Calculated properties

Experiment gives PbBr2 (Pnma) a volume of 30.34 Å³/atom (diffraction). We ran r2SCAN+rVV10 on orthorhombic lead bromide and found that its average volume per atom is 30.2 Å³/atom.
We ran r2SCAN on VFe2B2 in #65 and found that its maximum local magnetic moment is 2.37 Bohr magnetons, its J_s is 0.00 T, its Fermi-level spin polarization magnitude is 0.0 % and its lowest energy among non-FM spin configurations, referenced to FM is -54.8 meV per magnetic atom.
When TiZn3Ga2 in #123 is calculated with r2SCAN, the net magnetic moment μ is 0.00 μB/atom.
We ran r2SCAN on Sr2CaWO6 in #14 and found that its ΔE_f is -3.06 eV/atom.
When ScAl2 in #194 is calculated with PBE, the net magnetic moment μ is 0.00 μB/atom.
We ran r2SCAN on BaZnBiAs in #139 (no spin) and found that its ΔE_f is -0.78 eV/atom.
When lithium orthoborate in #62 is calculated with r2SCAN+rVV10, the modulus of rigidity (G) is 25 GPa and the E-modulus is 66 GPa.
When FeTaV2O8 in #10 is calculated with r2SCAN+U, the average volume per atom is 10.6 Å³/atom.
We ran PBE+U on ScCrVO7 in #146 and found that its average volume per atom is 19.6 Å³/atom.
When BiIrSe in #31 is calculated with a Pourbaix diagram (r2SCAN+rVV10, with tabulated energies of ions and oxides), the peak proportion of atoms other than oxygen and hydrogen passing into solution or the gas phase in the −0.7 to 0.7 V window at pH 7 is 33 %, the volume ratio of oxygen-containing solid products to the parent phase at its least stable potential between −0.7 and 0.7 V at pH 7 is 0.0 and the worst-case Pourbaix instability (pH = 7, E = −0.7 to 0.7 V) is 0.43 eV/atom.
We ran PBE on Y4Cu7Be2Si7 in #25 and found that its ΔE_f is -0.54 eV/atom.
We ran r2SCAN+rVV10 on In(TeO3)Br in #14 and found that its volumetric mass density is 5.95 g/cm3, its energy relative to competing phases is -12 meV atom⁻¹ and its cohesive energy is 3.89 eV/atom.
When Heusler Ru2TiSn in #225 is calculated with r2SCANh, the net magnetic moment μ is 0.00 μB/atom.
When cubic K2NaYF6 is calculated with r2SCAN, the average volume per atom is 16.6 Å³/atom.
In experiments on Ti2O (hexagonal, P-3m1), the density is 5 g/cm³ (X-ray density). When dititanium oxide in #58 is calculated with r2SCAN, the volumetric mass density is 5.14 g/cm3, the energy relative to competing phases is 5 meV atom⁻¹, the cohesive energy is 6.04 eV/atom and the DOS at the Fermi level is 0.29 per eV per atom.
When CsNi8Bi8 in #89 is calculated with r2SCAN+rVV10, the volumetric mass density is 9.32 g/cm3, the energy relative to competing phases is 41 meV atom⁻¹, the cohesive energy is 3.58 eV/atom and the DOS at the Fermi level is 0.61 per eV per atom.
We ran r2SCAN+rVV10 on Rb2(OH)2·H2O in #38 and found that its ΔE_f is -1.34 eV/atom.
When Ba3SnSiS7 in P63 is calculated with r2SCAN, the volumetric mass density is 3.58 g/cm3, the energy relative to competing phases is 73 meV atom⁻¹ and the cohesive energy is 4.48 eV/atom.
We ran HSE06 on Y2MgH8 in #139 and found that its theoretical minimum direct energy gap is 2.04 eV.
When CaLaON in #14 is calculated with PBE, the ΔE_f is -2.05 eV/atom.
When SmSiO2N in P4/mmm is calculated with PBE, the average volume per atom is 10.0 Å³/atom.
When Na2SeI6 in R-3 is calculated with r2SCAN+rVV10, the net magnetic moment μ is 0.00 μB/atom.
When Ba2SeI2 in #62 is calculated with HSE06, the theoretical minimum direct energy gap is 2.94 eV.
We ran HSE06 on PdPt2I6 in #14 and found that its theoretical E_g is 1.84 eV.
We ran PBE on TmCo2ScO6 in #26 and found that its bulk elastic modulus is 208 GPa.
We ran PBE on Heusler ScAu2Al and found that its modulus of rigidity (G) is 21 GPa and its E-modulus is 60 GPa.
When Mn5O8 in #12 is calculated with PBE, the ΔE_f is -1.66 eV/atom.
When NaAgSnTe2 in #129 is calculated with HSEsol, the theoretical E_g is 0.83 eV.
When Ru3Ir in P63/mmc is calculated with r2SCAN, the average volume per atom is 13.7 Å³/atom.
When MgCdS2 in I-42d is calculated with PBEsol, the volumetric mass density is 3.54 g/cm3.
We ran r2SCAN on KVMoO6 in #62 and found that its average volume per atom is 14.3 Å³/atom.
We ran PBE0 on potassium hexafluorobromate in #216 and found that its theoretical minimum direct energy gap is 6.06 eV, its volumetric mass density is 2.46 g/cm3 and its energy relative to competing phases is 24 meV atom⁻¹.